{"formula": "monoclinic gallium(III) sulfide", "case": "8 GPa", "xc": "r²SCAN+D3(BJ)-ATM", "volume [Å³/atom]": 18.8, "lab value": "Ga2S3 (Cc) at ambient pressure: volume = 21.34 Å³/atom (294 K, diffraction)"}
{"formula": "Hf3Si4C7", "sg": "R3m, no. 160", "xc": "HSE12s+SOC", "theoretical smallest valence-to-conduction band gap at the same k-point [eV]": 1.616}
{"formula": "Cu3In2", "sg": "C2/m", "xc": "PET-OMAD-S (machine-learned potential)", "remark": "doubtful: it relaxed to a cell whose proportions differ from the given one's by over 8%; without LO-TO splitting", "highest-frequency Γ mode without LO–TO splitting [cm^-1]": 207}
{"formula": "Ag2ZnSnS3Te", "sg": "Cm", "xc": "DFT-PBEsol", "volume [Å³/atom]": 24.1}
{"formula": "LaScZn4", "sg": "P6/mmm, no. 191", "xc": "SevenNet-0 (machine-learned potential)", "remark": "without LO-TO splitting", "highest-frequency Γ mode without LO–TO splitting [cm^-1]": 153}
{"formula": "alpha-Sn", "sg": "Fd-3m", "case": "+2.4% biaxial strain in the (001) plane, other dimensions held", "xc": "r²SCAN+rVV10", "DOS within ~0.2 eV of EF [states/eV per atom]": 0.048, "strain-induced change in total energy [meV per atom]": 11.40, "average in-plane normal stress (+ tensile, − compressive) [GPa]": 2.172}
{"formula": "Ag2GaBTeSe3", "sg": "P1, no. 1", "xc": "PET-OMAD-S+D3(BJ) (machine-learned potential)", "shear modulus (VRH average) [GPa]": 21.06, "VRH-averaged elastic modulus E [GPa]": 56.54, "highest zone-center phonon frequency of the computed cell [cm^-1]": 576.4, "formation energy referenced to the I-4 phases of Ag2GaBSe4 and Ag2GaBTe4 [meV per atom]": 0.628, "polycrystalline Poisson's ratio ν (Hill average)": 0.343, "aggregate compressional wave velocity VP [km s⁻¹]": 3.712}
{"formula": "Ba6TiO8", "sg": "Fm-3m, no. 225", "xc": "DFT-PBEsol", "reciprocal of the direction-averaged inverse hole effective mass [mₑ]": 0.985, "shear modulus (VRH average) [GPa]": 43.00, "VRH-averaged elastic modulus E [GPa]": 110.3, "stiffness matrix element C11 [GPa]": 148.0, "stiffness matrix element C12 [GPa]": 52.87}
{"formula": "ZrPd2P2", "sg": "P-3m1, no. 164", "xc": "SevenNet-0 (machine-learned potential)", "stiffness matrix element C44 [GPa]": 36.77, "polycrystalline Poisson's ratio ν (Hill average)": 0.410, "aggregate compressional wave velocity VP [km s⁻¹]": 5.100, "S-wave velocity of the polycrystalline material [km s⁻¹]": 1.989, "Debye temperature (elastic) [K]": 261.9}
{"formula": "Pt4Pd", "sg": "R-3m, no. 166", "xc": "DFT-PBEsol", "volume [Å³/atom]": 14.9}
{"formula": "Pb3Zn2S2Se3", "sg": "R3m, no. 160", "xc": "PET-OMat-S (machine-learned potential)", "formation enthalpy [eV per atom]": -0.48}
{"formula": "Zr2InC MAX phase", "sg": "P6_3/mmc, no. 194", "xc": "SevenNet-0 (machine-learned potential)", "formation enthalpy [eV per atom]": -0.73}
{"formula": "TiAl2", "sg": "P2/m", "xc": "DFT-HSE06", "remark": "doubtful: it includes the strain energy of another functional's geometry", "formation enthalpy [eV per atom]": -0.36}
{"formula": "zircon-type yttrium orthovanadate", "xc": "DFT-HSE06", "theoretical bandgap [eV]": 4.45, "lab value": "band gap = 3.8 eV (zircon, single crystal, optical absorption and reflectance)"}
{"formula": "Li2MgCdN2", "sg": "R3m, no. 160", "xc": "DFT (LDA)", "formation enthalpy [eV per atom]": -0.67}
{"formula": "Au", "sg": "Fm-3m", "case": "-0.75% uniaxial strain along [111]", "xc": "r²SCAN+D4", "DOS within ~0.2 eV of EF [states/eV per atom]": 0.269, "average band velocity magnitude at EF [10⁵ m/s]": 14.29, "intraband plasma frequency ωp (isotropic average) [eV]": 9.204, "bare in-plane plasma frequency ωp,ab [eV]": 9.197, "ħω_p,c [eV]": 9.217, "direction-averaged resistivity scaling figure of merit (ρ0λ) [10⁻¹⁶ Ω m²]": 8.409, "lab value": "unstrained Au (Fm-3m): plasma energy = 9 eV, plasma energy = 8.9 eV (Drude fit with constant interband permittivity), plasma energy = 8.89 eV (Drude fit to optical data)"}
{"formula": "Zn2GeSiSb4", "sg": "I-4, no. 82", "xc": "PET-OMAD-S+D3(BJ) (machine-learned potential)", "minimum optical phonon frequency ω_min at the Γ point (imaginary modes negative) [cm^-1]": 50.74, "direction-averaged lattice contribution to the thermal conductivity at 300 K [W m⁻¹ K⁻¹]": 13.94, "basal-plane (⊥ c) lattice thermal conductivity at T = 300 K [W m⁻¹ K⁻¹]": 14.37, "c-axis lattice thermal conductivity at 300 K [W m⁻¹ K⁻¹]": 13.08, "isotopically pure lattice thermal conductivity κ_pure at 300 K, averaged over x, y and z [W m⁻¹ K⁻¹]": 14.30}
{"formula": "Be2Cd2Se3S", "sg": "Cm", "xc": "DFT-PBEsol", "bulk elastic modulus [GPa]": 66}
{"formula": "η-AuSn4", "sg": "Ccce, no. 68", "case": "uniaxial [001] strain of +1.6%", "xc": "DFT-r2SCAN", "longest Au–X distance (X = first-shell neighbor) [Å]": 2.911, "mean transverse strain ε_trans [%]": -0.458}
{"formula": "NiAuIn", "sg": "Imma, no. 74", "case": "uniaxial [010] strain of +3%", "xc": "DFT-HSE06", "theoretical bandgap [eV]": 0.00}
{"formula": "SrTiNb2O8", "sg": "C2/m, no. 12", "xc": "DFT-HSE06", "mass density [g cm⁻³]": 3.919, "average nearest-neighbor distance [Å]": 1.892, "unit-cell parameter a [Å]": 9.061, "cell parameter along the b axis [Å]": 5.864, "lattice constant c [Å]": 7.166, "conventional unit cell angle β [degrees]": 89.37}
{"formula": "Fe2Co2NiPt3", "sg": "Fmmm, no. 69", "xc": "DFT-r2SCAN", "volume [Å³/atom]": 13.1}
{"formula": "Cs2LiAlCl6", "sg": "Fm-3m, no. 225", "xc": "DFT-PBEsol", "remark": "doubtful", "reciprocal of the direction-averaged inverse hole effective mass [mₑ]": 1.367}
{"formula": "CrGe4", "sg": "Im-3m, no. 229", "xc": "LAK", "remark": "doubtful: it includes the strain energy of another functional's geometry", "formation enthalpy [eV per atom]": 0.41}
{"formula": "Nb2Mn", "sg": "I4/mmm, no. 139", "xc": "DFT-HSE06", "remark": "without LO-TO splitting", "highest-frequency Γ mode without LO–TO splitting [cm^-1]": 289}
{"formula": "SrIn2PbCl6", "sg": "R3", "xc": "DFT-PBEsol", "minimum optical phonon frequency ω_min at the Γ point (imaginary modes negative) [cm^-1]": 43.99}
{"formula": "Zr6BSi2", "sg": "P-62m, no. 189", "case": "fixed Ti6BSi2 cell", "xc": "r²SCAN+rVV10", "theoretical bandgap [eV]": 0.00}
{"formula": "PoTeSe4", "sg": "P2/m, no. 10", "case": "[100]–[010] shear strain: +1.8%", "xc": "DFT (LDA)", "minimum optical phonon frequency ω_min at the Γ point (imaginary modes negative) [cm^-1]": 20.04}
{"formula": "HgZn4SSe4", "sg": "R3m", "xc": "WC", "remark": "doubtful: the gap is so narrow that the bands may be inverted", "electron band mass [mₑ]": 0.06}
{"formula": "MoGeO2", "sg": "R-3m, no. 166", "xc": "DFT-HSE06", "formation enthalpy [eV per atom]": -1.11}
{"formula": "SnSi3O8", "sg": "Immm", "xc": "HSE06+BSE", "index of refraction at 589 nm (excitons included)": 1.853}
{"formula": "MnAu2Ga", "sg": "Fm-3m", "xc": "DFT-HSE06", "DOS within ~0.2 eV of EF [states/eV per atom]": 0.282, "spin polarization near the Fermi level [%]": -18.86, "highest spin moment of any atom [μB]": 4.485}